PBE+U run on Ag1 Cu2 F7 Ni1 in P-1 finished: volume = 13 Å3/atom
DFT (PBE) run on TiGe in F-43m finished: volume = 25 Å3/atom
DFT (PBEsol) run on cubic perovskite PbMoO₃ finished: lattice parameter a = 3.975 Å, mass per unit volume = 9.286 g/cm3, mean nearest-neighbour (NN) spacing = 2.152 Å, minimum distance from O to its nearest neighbors = 1.987 Å, maximum first-shell O–neighbour separation r_max = 1.987 Å; vs expt.: a = 3.999 Å (neutron powder diffraction at room temperature)
LDA (VWN) run on Co2 Fe3 Pt1 in P4/mmm finished: net magnetic moment μ = 2.0 μB/atom
WC run on WGeSi in Fdd2 finished: average DOS within approximately ±0.2 eV of the Fermi level = 0.412 states/eV per atom
PET-OMAD-S (machine-learned potential) run on ZnGeO₃ ilmenite, +1% biaxial strain in the (10-10) plane, other dimensions held finished: strain energy per atom = 2.393 meV/atom, mean in-plane stress σ∥ (positive = tensile) = 3.790 GPa
DFT (PBE) run on Ge5 N8 Si1 in Pm, -0.8% biaxial strain in the (001) plane finished: CBM effective mass = 0.28 m_0
vdW-DF-cx run on Pb1 S1 Se1 Sn1 in R3m finished: volume = 27 Å3/atom